orthorhombic BaSi2(100) (terminated by Ba over Si, Ba and 3 Si, from the bulk band edges) was studied in r2SCAN meta-GGA, where its electron affinity equals 2.40 eV. Measurements on BaSi2 (Pnma) find an electron affinity of 3.2 eV (film).